DFT results

rock-salt TiC (space group Fm-3m) by PBEsol => K0 267 GPa; vs observed: bulk modulus = 242 GPa (rock-salt)
Nb4AlGeC2 (space group P-6m2) by HSE06 => softest optical mode frequency at q = 0 (negative if unstable) 95.09 cm-1
neptunium(III) bromide (NpBr3) (space group P63/m) by HISS => total magnetic moment per atom 1.00 μB per atom
EuMgSb (space group I4/mmm) by WC => total magnetic moment per atom 2.33 μB per atom
Ir3Fe (space group Cmcm), +2% biaxial strain in the (001) plane, other dimensions held by r2SCAN => mean density of states in a window of roughly ±0.4 eV centred on EF 0.883 states/eV per atom, highest spin moment of any atom 3.146 μ_B
Hf2FeSi (space group Pmmn) by r2SCAN+rVV10 (remark: doubtful: it includes the strain energy of another functional's geometry) => formation energy per atom -0.50 eV per atom
WC-type zirconium monotelluride, +3% uniaxial strain along [1-100] by r2SCAN => cell parameter a 3.887 angstrom, cell parameter along the c axis 3.832 angstrom, density 7.387 g cm⁻³, nearest-neighbor distance averaged over all atoms 2.929 angstrom, smallest first-neighbour distance of tellurium 2.929 angstrom, longest Te–neighbour distance in the first coordination sphere 2.947 angstrom; vs observed: unstrained ZrTe (P-6m2): a = 3.76, c = 3.86 Å (powder)
C3H20N4O10 (space group Fmm2), at 4 GPa by PET-OMat-S+D3(BJ) (machine-learned potential) => average volume per atom 7.1 Å^3/atom; vs observed: C3H20N4O10 (Fmm2) at ambient pressure: volume = 8.10 Å³/atom (diffraction)
CoAg2Cu3 (space group P3m1) by MS-PBEl => total magnetic moment per atom 0.32 μB per atom
Mn2PtPdNi2 (space group P4/mmm) by r2SCAN => K0 170 GPa
Ta5VRhNi (space group P1), P1 order with 58% unlike pairs by r2SCAN+rVV10 (remark: doubtful: it includes the strain energy of another functional's geometry) => total energy with respect to the Pmm2-ordered phase 3.444 meV per atom
MgCoIrSn (space group F-43m), +3% biaxial strain in the (110) plane by PBEsol => total magnetic moment per atom 0.09 μB per atom